Computed values

At the r2SCAN+rVV10 level, Y3Bi2Se (P-3m1) shows a formation energy per atom of -1.42 eV atom⁻¹. According to r2SCAN+rVV10, Pt (Fm-3m) has a calculated bandgap energy of 0.00 eV. As measured, Pt (Fm-3m) has a band gap of 0 eV (a metal, no gap). At the r2SCAN+rVV10 level, FeTe (I-4m2) (remark: the magnetic order is undecided) shows a total magnetic moment per atom of 0.00 μ_B/atom. At the r2SCAN+rVV10 level, chalcopyrite ZnSiAs2 shows a total (electronic + ionic) dielectric constant ε_0 for screening of a point charge of 12.5. At the r2SCAN+rVV10 level, La2SnSb (R-3m) shows a shear modulus of 15 GPa and a Young's modulus (Y) of 42 GPa. According to r2SCAN, a (041)-oriented Rh2ZnB surface (Cmcm) has a surface energy σ of 1.94 J/m^2. According to r2SCAN+rVV10, Zn4O3S (I-42m) has a calculated density of 5.32 g/cm³, an energy above the lowest-energy combination of other phases of 65 meV per atom and an atomisation energy per atom of 3.70 eV atom⁻¹. According to r2SCAN, LuCuIn (P-62m) has an average energy of a set of vacancies of 1.27 eV. According to r2SCAN, NiGaGe (F-43m) has a formation energy per atom of -0.27 eV atom⁻¹. According to r2SCAN+rVV10, CuMg2GaS4 (Pmn2_1) has an average surface energy of the equilibrium crystal shape of 0.713 J/m^2. At the r2SCAN level, Sc2ZrN3 (I4/mmm) shows a compression modulus of 232 GPa. At the r2SCAN level, YZrGa (I4/mmm) (remark: the magnetic order is undecided) shows a largest atomic magnetic moment of 0.14 μB, a magnetization of 0.00 T, an absolute spin polarisation at the Fermi level of 7 % and a magnetic energy difference ΔE = E_other − E_FM (lowest-energy other order) of 2 meV per magnetic atom. According to r2SCAN+rVV10, Cs2PtSe2 (Immm) has a shear modulus of 14 GPa and a Young's modulus (Y) of 37 GPa. According to HSE06, Mg32C15Sb (Im-3m) has a volume per atom of 13.9 Å³/atom. According to r2SCAN+rVV10, Ga(NH3)3F3 (P2_1/c) has a volume per atom of 7.6 Å³/atom. At the r2SCAN level, a (21-30)-oriented Ba3MgRu2O9 surface (P6_3/mmc) shows a surface energy σ of 1.14 J/m^2. At the HSE06 level, Ca3Bi2Te6 (R-3m) shows a calculated bandgap energy of 1.52 eV. At the HSE06 level, HfSnO3 (Pbam) shows a calculated bandgap energy of 3.34 eV. According to RPBE, a (113)-oriented Co3Ni8 surface (C2/m) has an adsorption energy of intact N2 (RPBE) of -0.19 eV. According to r2SCAN+rVV10, ScOsB2 (Pnma) has a total magnetic moment per atom of 0.00 μ_B/atom. At the r2SCAN level, Mg5Ni9P7 (P-6) shows a compression modulus of 145 GPa. At the r2SCAN level, scheelite-type CaMoO4 (I4_1/a) shows an elongation of the Wulff shape of 1, a flatness of the Wulff polyhedron of 1.17, a dominant facet family's share of the equilibrium crystal shape (ECS) area of 39.7 %, an average surface energy of the equilibrium crystal shape of 0.64 J/m^2, a nanoparticle formation energy (size 5 nm) of -2.689 eV atom⁻¹ and a sphericity of the Wulff shape of 0.94. At the r2SCAN level, a (10-14)-oriented HgCd2O3 surface (R-3m) shows a surface energy σ of 0.53 J/m^2. At the r2SCANh level, Sr15InGe16O48 (Fmm2) shows a calculated density of 6.35 g/cm³ and an energy above the lowest-energy combination of other phases of 110 meV per atom. According to r2SCAN, CuCd2GaSe4 (Pmn2_1) has a total magnetic moment per atom of 0.00 μ_B/atom. At the r2SCAN level, Rh5HgGa4 (P4/mmm) shows a current spin polarization P (majority minus minority) of 0.00 %, a minimum plasma frequency over all directions of 4.19 eV, a max. eigenvalue of the ω_p tensor of 4.81 eV, a product of bulk resistivity and electron mean free path of 18.8 10⁻¹⁶ Ω m², a ρ_0λ along the optimal transport axis of 17.4 10⁻¹⁶ Ω m² and a product of bulk resistivity and mean free path along the least favourable axis of 22.5 10⁻¹⁶ Ω m². According to HSE06, LaBiO2I2 (Pmma) has a calculated bandgap energy of 3.43 eV. According to r2SCAN0, La4Ti3O12 (R-3) has a volume per atom of 12.1 Å³/atom. When it is measured, the volume is 12.33 Å³/atom (diffraction). According to r2SCAN+rVV10, the (201) surface of N2SeS2O2 (C2/c) has a surface energy σ of 0.16 J/m^2. At the r2SCAN level, Y2SbSe (Pmmn) shows a volume per atom of 26.9 Å³/atom. According to r2SCAN, LiGdP4O12 (C2/c) has a shear modulus of 37 GPa and a Young's modulus (Y) of 92 GPa. According to LDA, Mg2Ag6Ga (P42/mnm) has a compression modulus of 109 GPa.